According to PET-OMat-S (machine-learned potential), zinc-blende AlP (F-43m) has a volume of 20.9 Å³/atom.

According to PET-OMat-S (machine-learned potential), AlNiTi (Amm2) has a volume of 14.0 Å³/atom.

According to GFN1-xTB (tight binding), Si$_5$C$_3$ (Pm) (at a pressure of 6 GPa) has a volume of 12.2 Å³/atom.

At the LDA level, Ta$_3$Ge (Pm$\bar{3}$m) shows a volume of 16.5 Å³/atom.

At the MACE-MPA-0 (machine-learned potential) level, AlGa$_2$ScO$_6$ (R3) ((0001) in-plane biaxial strain of -3%) shows a volume of 9.7 Å³/atom.

According to r2SCAN, ordered Hf$_{0.5}$Ti$_{0.5}$O$_2$ (Pc) (uniaxially strained by +1.5% along [001]) has a volume of 10.8 Å³/atom.

At the MACE-MPA-0 (machine-learned potential) level, Ti$_3$CN$_2$ (Immm) ((010) in-plane biaxial strain of -2.4%) shows a volume of 9.3 Å³/atom.

At the PBE level, trigonal K$_{1.5}$Na$_{0.5}$CrO$_4$ (at a pressure of 6 GPa) shows a volume of 14.4 Å³/atom. Measurements on K1.5Na0.5CrO4 (P-3m1) at ambient pressure find a volume of 15.96 Å³/atom (diffraction).

According to r2SCAN, ZnTe (R3m) has a volume of 28.6 Å³/atom. Measurements on ZnTe (F-43m) find a volume of 28.08 Å³/atom (diffraction).

At the PBEsol level, Si7C (C2/m) (+0.75% biaxial strain in the (001) plane) shows a volume of 17.4 Å³/atom.

According to PBEsol, CSi$_3$O$_8$ (Cmmm) has a volume of 7.5 Å³/atom.

At the LDA level, B$_4$N$_3$Sb (P$\bar{6}$m2) shows a volume of 12.1 Å³/atom.